Computed values

Q: What does r2SCAN meta-GGA give for Cr3NbC4 (C2/m, no. 12) (magnetic ordering: ferromagnetic)?
A: The net spin moment is 0.71 μB per atom.

Task: estimate the GGA-PBE result for double perovskite CoFeSr2O6 (Fm-3m, no. 225).
Answer: net spin moment 0.56 μB per atom
When SrFe0.5Co0.5O3 (alloy, Pm-3m) is measured, the saturation moment per atom is 0.604 μB.

Q: What does PBE+D3(BJ) give for Ruddlesden–Popper Co2Sr3O5Cl2 (remark: doubtful)?
A: The net spin moment is 0.25 μB per atom.

Task: estimate the PW91+U result for NaFeO2 (C2/m) (+2.4% biaxial strain in the (100) plane).
Answer: net spin moment 0.00 μB per atom
Experiment gives unstrained NaFeO2 (R-3m) a saturation moment per atom of 1.25 μB (in a saturating field, pulsed-field magnetization to 25 T).